Cu2Mg2(PO4)2(OH)2·5H2O (C2/c): calculated and measured properties

Density
- calculated, r²SCAN+rVV10: 2.85 g/cm³
- calculated, r²SCAN+U+rVV10: 2.85 g/cm³
- lab: 2.782 g/cm³ (nissonite, X-ray density)

Volume
- calculated, r²SCAN+rVV10: 8.65 Å³/atom
- calculated, r²SCAN+U+rVV10: 8.65 Å³/atom
- lab: 8.86 Å³/atom (diffraction)